Simulation summary

compound	symmetry	system	experimental value	theory	result
ordered Cd0.2Hg0.8Te	R3m, #160	-	-	PBEsol	lattice constant a 4.615 Å; lattice constant c 56.41 Å; density 7.433 g/cm³; mean distance to the nearest neighbour 2.823 Å; shortest distance between two atoms 2.818 Å
NaNbO3	R3c, #161	-	a = 5.486, c = 13.73 Å (84 K, diffraction)	PBE	lattice constant a 5.534 Å; lattice constant c 13.90 Å
tetragonal perovskite O3PbV	-	-	a = 3.798, c = 4.662 Å (single crystal, single-crystal X-ray diffraction)	PBEsol	lattice constant a 3.772 Å; lattice constant c 4.664 Å
Co2Cu	C2/m	-	-	PBE	lattice constant a 9.373 Å; lattice constant b 2.557 Å; lattice constant c 5.842 Å; density 8.929 g/cm³; mean distance to the nearest neighbour 2.451 Å; β of the conventional cell 105.5 °
Se6Sn2Ti	R-3, #148	-	-	PBE+D3(BJ)	lattice constant a 6.576 Å; lattice constant c 17.22 Å; density 5.864 g/cm³; mean distance to the nearest neighbour 2.617 Å; mean spacing of the layers 5.740 Å
AlN3Sc2	C2/m, #12	Sr_Sc (site 1 of 2), 25% Sr substitution	-	PBE	lattice constant a 9.384 Å; lattice constant b 5.160 Å; lattice constant c 6.490 Å; mean distance from the doped site to its 6 nearest neighbours 2.592 Å; change in volume per atom 22.16 %
Al5GaN6	Cm, #8	-	-	PBE	lattice constant a 16.33 Å; lattice constant b 3.143 Å; lattice constant c 5.061 Å; β of the conventional cell 90.03 °
LaO6RuSc2	R3, #146	Sn_Ru, 1 out of 4	-	PBEsol	lattice constant a 5.468 Å; lattice constant c 14.47 Å; mean distance from the doped site to its 6 nearest neighbours 2.097 Å; change in volume per atom 1.048 %
ordered Ge0.5SiSn0.5C	I-4m2, #119	Bi_Sn, 1 out of 5	-	r2SCAN	lattice constant a 3.520 Å; lattice constant c 15.17 Å; mean distance from the doped site to its 4 nearest neighbours 2.287 Å; change in volume per atom 1.419 %
AuCoSi2	Pmn2_1, #31	-	-	PBEsol	lattice constant a 3.477 Å; lattice constant b 5.432 Å; lattice constant c 5.852 Å
AlB2-type YB2	P6/mmm	-	a = 3.298, c = 3.843 Å (hexagonal)	r2SCAN	lattice constant a 3.301 Å; lattice constant c 3.862 Å
ordered MgGe0.5Si0.5N2	Pc, #7	-	-	PBEsol	lattice constant a 5.085 Å; lattice constant b 5.386 Å; lattice constant c 8.275 Å